Calculated properties

ZrSnPtS6 [P3m1], ε_biax = +0.5% in the (0001) plane / ωB97X / calculated smallest direct gap: 6.503 eV
GaS [R-3m], at 1 GPa / r²SCANh / calculated smallest direct gap: 2.707 eV [experiment: GaS (3-layer polytype, R-3m): band gap = 2.55 eV (film, room-temperature photoluminescence)]
C24H20ClNO2S2 [P-1] / M08-SO / calculated smallest direct gap: 3.269 eV
Cs2ScI5 [P4/mmm], uniaxial strain ∥ [001]: +1.5%, transverse dimensions constant / MS-PBEl / calculated smallest direct gap: 2.499 eV
InAl11O17 [P63/mmc], ε_biax = -1% in the (10-10) plane / hybrid DFT (HSE06) / calculated smallest direct gap: 4.820 eV
Zn4SSe2Te [Pmm2] / hybrid DFT (HSE06) / calculated smallest direct gap: 1.754 eV
BAlN2 [Pca21], -1.5% biaxial strain in the (001) plane / HSE06@PBE / calculated smallest direct gap: 6.353 eV
C5H10N10S2 [P-1] / rVV10 / calculated smallest direct gap: 1.128 eV